First-principles data

We ran r2SCAN+D3(BJ) on ScHO2 (P21/m) and found that its volume per atom is 8.9 Å^3/atom.
When Sn2Si3Ge5 (I-4m2) is calculated with WC, the volume per atom is 24.5 Å^3/atom.
We ran PBEsol on Ba<sub>2</sub>HfO<sub>6</sub>Ru (Fm-3m, cubic) (+1.5% uniaxial deformation along [001]) and found that its volume per atom is 13.4 Å^3/atom.
When Ge<sub>2</sub>SSe (Pm, monoclinic) (biaxial ε<sub>∥</sub> = +3%, (001) plane) is calculated with LDA, the volume per atom is 21.3 Å^3/atom.
When quartz-type GeO<sub>2</sub> is calculated with PBE, the volume per atom is 14.3 Å^3/atom. Experimentally, it has a volume of 13.54 Å³/atom (298 K, diffraction).
When KHg2 (Imma) (-2.4% uniaxial strain along [100]) is calculated with PBE, the volume per atom is 34.3 Å^3/atom. In the lab, unstrained KHg2 (Imma) shows a volume of 30.55 Å³/atom (diffraction).
We ran PBEsol on La<sub>2</sub>O<sub>2</sub>Se (P-3m1, trigonal) (biaxial ε<sub>∥</sub> = -0.5%, (10-10) plane) and found that its volume per atom is 20.0 Å^3/atom. In the lab, unstrained La2O2Se (P-3m1) shows a volume of 20.44 Å³/atom (diffraction).
We ran MACE-MPA-0 (machine-learned potential) on gamma-CuI (F-43m) and found that its volume per atom is 28.2 Å^3/atom. As measured, CuI (F-43m) has a volume of 29.08 Å³/atom (diffraction).